{"compound": "Hf2Al2C3", "space_group": "C2/m", "method": "MACE-MPA-0 (machine-learned potential)", "bulk modulus [GPa]": 179}
{"compound": "GaNi₂Y", "space_group": "No. 194", "system": "(0001)-plane biaxial strain: -3%", "method": "GGA-PBEsol", "volume [Å3/atom]": 15.3}
{"compound": "Bi₂In₄Se₉", "space_group": "No. 2", "method": "HSE06+D3(BJ)", "remark": "doubtful", "orientationally averaged effective hole mass (harmonic average) [m_e]": 0.480}
{"compound": "BaLa₅Se₈", "space_group": "No. 82", "system": "fixed BaLa₅S₈ cell", "method": "SevenNet-0 (machine-learned potential)", "bulk modulus [GPa]": 102}
{"compound": "Ir₂Te", "space_group": "No. 194", "method": "SevenNet-l3i5 (machine-learned potential)", "ΔE_f [eV atom⁻¹]": 0.22}
{"compound": "CoHf₆S₂", "space_group": "No. 189", "method": "OFR2", "N(E) within ~0.2 eV of E_F [states/eV per atom]": 0.514}
{"compound": "HgSe2", "space_group": "Fm-3m", "system": "on the lattice of ZnSe2", "method": "r²SCAN", "N(E) within ~0.2 eV of E_F [states/eV per atom]": 0.648, "average Fermi velocity [10⁵ m/s]": 7.522}
{"compound": "Cr₅InS₈", "space_group": "No. 12", "method": "MACE-MPA-0 (machine-learned potential)", "bulk modulus [GPa]": 49}
{"compound": "Be2BO3H", "space_group": "R-3c", "system": "-1.5% biaxial strain in the (0001) plane", "method": "PET-OMat-S+D3(BJ) (machine-learned potential)", "elastic strain energy [meV per atom]": 6.007, "half-trace of the in-plane stress tensor (compression negative) [GPa]": -6.788}
{"compound": "CoPd2Zn", "space_group": "P4mm", "method": "MVS", "net magnetization [μB/atom]": 0.51}
{"compound": "CaB4O7", "space_group": "Cmcm", "method": "LDA", "remark": "doubtful: it includes the strain energy of another functional's geometry", "ΔE_f [eV atom⁻¹]": -2.93, "experimental value": "CaB4O7 (P21/c): formation enthalpy -3360.3 kJ/mol, or -2.9023 eV/atom (single crystal, 298 K)"}
{"compound": "Ga3Al2As5", "space_group": "I-4m2", "system": "+3% uniaxial strain along [100]", "method": "GW (G0W0@PBE)", "remark": "doubtful: the k-mesh, or the interpolation on it, may be too coarse", "calculated E_gap [eV]": 1.53, "experimental value": "Al0.40Ga0.60As (alloy, F-43m): band gap 1.92 eV (film, 296 K, band-edge photoluminescence peak energy, composition by AES)"}
{"compound": "MgHg3S2Se2", "space_group": "R-3m", "method": "TM", "calculated E_gap [eV]": 0.00}
{"compound": "LuSe₄Ta", "space_group": "No. 13", "method": "GGA-PBEsol", "calculated E_gap [eV]": 0.39}
{"compound": "wurtzite AsGa", "space_group": "No. 186", "system": "sheared by +5.4% between the [0001] and [11̄00] axes", "method": "r²SCAN", "calculated E_gap [eV]": 0.83, "experimental value": "unstrained AsGa (zincblende, F-43m): band gap 1.42 eV (300 K, spectroscopic ellipsometry)"}
{"compound": "NiRhV₂", "space_group": "No. 63", "system": "under uniaxial strain of +3% in the [100] direction", "method": "r²SCAN", "volume [Å3/atom]": 12.7}